TbRu2Si2 (I4/mmm): calculated and measured properties

### Volume
| source | value | notes |
|---|---|---|
| DFT (r2SCAN) | 16.57 Å³/atom | calculated |
| DFT-PBE | 16.81 Å³/atom | calculated |
| measured | 16.53 Å³/atom | diffraction |